Calculated properties

| compound | symmetry | system | experimental value | method | remark | result |
|---|---|---|---|---|---|---|
| MnSb2O6 | P-31m | - | MnSb2O6 (P321): band gap = 1.78 eV (nanostructure, photoacoustic spectroscopy) | r2SCAN+U | - | computed least direct gap 2.06 eV |
| MnAu2 | I4/mmm | - | - | DFT-r2SCAN | - | energy of formation -0.30 eV/atom |
| beta-yttrium trifluoride | - | sodium at the yttrium position | - | r2SCAN, against HSE06's band edges | - | defect's deepest level, from the nearer band edge 2.86 eV; peak of the defect's emission 4.72 eV; defect's classical barrier to capture 2.08 eV |
| ordered ZnTe0.5Se0.5 | R3m | - | - | HSE06+D3 | - | volume 24.8 Å³/atom |
| SnAg3Mg | R-3m | - | - | r2SCAN+rVV10 | - | net moment 0.00 μB/atom |
| PtNi2Y6 | P-62m | - | - | DFT-r2SCAN | - | computed band gap 0.00 eV |
| LiNbO3-type lead nickelate | - | - | - | DFT-r2SCAN | - | volume 11.7 Å³/atom |
| IrAsTe | P2_13 | - | - | DFT-r2SCAN | - | energy of formation -0.51 eV/atom |
| Sc2GeO5 | C2/c | antimony at the germanium position | - | r2SCAN, against HSE06's band edges | - | defect's donor level, below the conduction-band bottom 2.53 eV; defect's acceptor level, above the valence-band top 3.65 eV; defect's deepest level, from the nearer band edge 2.53 eV |
| Ir3RuNb2 | Cmmm | - | - | DFT-r2SCAN | - | net moment 0.00 μB/atom |
| Na5K2 | R-3m | - | - | DFT-r2SCAN | - | density 0.95 g/cm³; energy above competing phases 8 meV/atom; cohesive energy 1.01 eV/atom; states at Fermi level 0.55 per eV per atom |
| cadmium orthovanadate | Pmc2_1 | - | - | DFT-r2SCAN | - | density 5.17 g/cm³; energy above competing phases 20 meV/atom; cohesive energy 4.71 eV/atom |
| Mg2HfIr3 | Cmmm | - | - | DFT-r2SCAN | - | bulk modulus 181 GPa |
| A15 Nb3Te | - | (310)-oriented surface | - | DFT (LDA) | - | surface energy 2.19 J/m2 |
| BaSrMgWO6 | F-43m | - | - | DFT-r2SCAN | - | shear modulus 87 GPa; Young's modulus 217 GPa |
| Hf3YN4 | P6_3/mmc | sulfur interstitial | - | DFT-r2SCAN | with one N atom pushed out of its site, with the framework broken | binding energy of one added S atom -4.12 eV |
| Al5AgS8 | F-43m | phosphorus at the sulfur position | - | a hydrogen-like model (on r2SCAN's band mass) | a hydrogen-like estimate | defect's deepest level, from the nearer band edge 0.12 eV; dopant acceptor level above the valence-band top 0.12 eV |
| Be2Hf3B4 | C2/m | (110)-oriented surface | - | DFT-r2SCAN | - | surface energy 3.12 J/m2 |
| Ga7Li3 | R-3m | - | - | r2SCAN+rVV10 | - | volume 17.3 Å³/atom |
| AsTeSe4 | C2/m | (100)-oriented surface | - | r2SCAN+D3 | - | work function 5.52 eV |
| tetradymite (Bi2Te2S) | R-3m | - | - | DFT-r2SCAN | - | electronic permittivity by r2SCAN 17.73 |
| KCdAs | P4/nmm | - | - | r2SCAN+rVV10 | - | energy of formation -0.56 eV/atom |
| MgGa2Te4 | I-4 | - | - | r2SCAN+rVV10 | - | bulk modulus 32 GPa |
| barium thorate | Pm-3m | - | - | DFT-r2SCAN | - | net moment 0.00 μB/atom |